{"formula": "HgCd2O3", "sg": "R-3m", "xc": "HSE06", "computed smallest valence-to-conduction band separation at the same k-point [eV]": 1.48, "computed fundamental gap including spin–orbit effects [eV]": 1.34}
{"formula": "ordered Mg0.2Hg0.8Se", "sg": "I-4", "xc": "HSE06", "computed smallest valence-to-conduction band separation at the same k-point [eV]": 0.58}
{"formula": "CaHfN2", "sg": "R-3m", "xc": "HSE06", "computed smallest valence-to-conduction band separation at the same k-point [eV]": 2.34, "volumetric mass density [g/cc]": 7.88, "energy above the convex hull of competing phases [meV per atom]": -178}
{"formula": "Bi2MnSe4", "sg": "C2/m", "xc": "HSE06", "computed smallest valence-to-conduction band separation at the same k-point [eV]": 1.74}
{"formula": "beta′-MoO3", "sg": "P21/c", "xc": "r²SCAN+U", "computed smallest valence-to-conduction band separation at the same k-point [eV]": 2.03, "measured": "MoO3 (orthorhombic alpha-MoO3, Pnma): smallest direct gap 3.2 eV (nanostructure, diffuse reflectance spectroscopy)"}
{"formula": "AsSO4F3", "sg": "P212121", "xc": "HSE06+D3", "computed smallest valence-to-conduction band separation at the same k-point [eV]": 5.42, "volumetric mass density [g/cc]": 3.34, "energy above the convex hull of competing phases [meV per atom]": -8}
{"formula": "MgV2O5", "sg": "Cmcm", "xc": "HSE06", "computed smallest valence-to-conduction band separation at the same k-point [eV]": 3.88, "volumetric mass density [g/cc]": 3.40, "energy above the convex hull of competing phases [meV per atom]": -3}
{"formula": "CsNdZnTe3", "sg": "Cmcm", "xc": "HSE06", "remark": "4f levels left out", "computed smallest valence-to-conduction band separation at the same k-point [eV]": 2.05}
{"formula": "BiCuP2Te6", "sg": "R-3", "xc": "r²SCAN+rVV10", "computed smallest valence-to-conduction band separation at the same k-point [eV]": 0.94}
{"formula": "CsGaP", "sg": "Immm", "xc": "HSE06", "computed smallest valence-to-conduction band separation at the same k-point [eV]": 1.19}
{"formula": "ordered Mg0.75Zn0.25Te", "sg": "I-42m", "xc": "HSE06", "computed smallest valence-to-conduction band separation at the same k-point [eV]": 2.94, "computed fundamental gap including spin–orbit effects [eV]": 2.65}
{"formula": "LiBaYTe3", "sg": "Cmcm", "xc": "HSE06", "computed smallest valence-to-conduction band separation at the same k-point [eV]": 1.78, "computed fundamental gap including spin–orbit effects [eV]": 1.28}